{"compound": "rhombohedral PbCdTe₂", "space_group": "R-3m", "system": "-1.5% biaxial strain in the (0001) plane", "method": "GGA-PBE", "calculated band-gap energy [eV]": 0.00}
{"compound": "hexagonal WPCl", "space_group": "P-6m2", "method": "DFT-LDA", "ΔEf [eV atom⁻¹]": -0.18}
{"compound": "monoclinic YScAl₂O₆", "space_group": "P2₁/c", "system": "at 7.5 GPa", "method": "GGA-PBE", "electron band mass [mₑ]": 0.50}
{"compound": "hexagonal TiWGe", "space_group": "P-62m", "system": "-0.5% biaxial strain in the (11-20) plane", "method": "GGA-PBEsol", "electronic DOS in a window of about ±0.2 eV centered on the Fermi energy [states/eV per atom]": 0.872, "E_strain [meV/atom]": 0.693, "mean in-plane stress σ∥ (positive = tensile) [GPa]": -1.291}
{"compound": "TiPt3Al2", "space_group": "P-3m1", "method": "GGA-PBEsol", "cell volume per atom [Å³ per atom]": 14.8}
{"compound": "monoclinic InGa₄Al₃N₈", "space_group": "Cm", "system": "+1% uniaxial strain along [001]", "method": "r²SCAN", "reciprocal of the direction-averaged inverse hole effective mass [mₑ]": 0.705}
{"compound": "TiAl3-type TaGa₃", "system": "at 9 GPa", "method": "PET-OMat-S (machine-learned potential)", "cell volume per atom [Å³ per atom]": 15.1, "expt.": "TaGa3 (I4/mmm) at ambient pressure: volume = 16.05 Å³/atom (diffraction)"}
{"compound": "InGa3Al2N6", "space_group": "Cm", "method": "GGA-PBEsol", "shortest In–X distance (X in the first shell) [Å]": 2.083, "first-shell In bond distance (max.) [Å]": 2.131}
{"compound": "ScAlN2", "space_group": "P3m1", "method": "PET-OMat-S+D3(BJ) (machine-learned potential)", "cell volume per atom [Å³ per atom]": 12.3}
{"compound": "Ni5Cu3In4", "space_group": "P3m1", "system": "+2% uniaxial strain along [0001]", "method": "DFT-LDA", "electronic DOS in a window of about ±0.4 eV centered on the Fermi energy [states/eV per atom]": 0.556}
{"compound": "rhombohedral VWCN", "space_group": "R3m", "system": "+2% uniaxial strain along [0001]", "method": "PW91", "electronic DOS in a window of about ±0.2 eV centered on the Fermi energy [states/eV per atom]": 0.444, "⟨vF⟩ [10⁵ m/s]": 4.417, "E_strain [meV/atom]": 3.815, "uniaxial stress (tension positive) [GPa]": 6.120}
{"compound": "orthorhombic Pb₂SbVO₆", "space_group": "Amm2", "method": "HSE", "calculated band-gap energy [eV]": 0.00}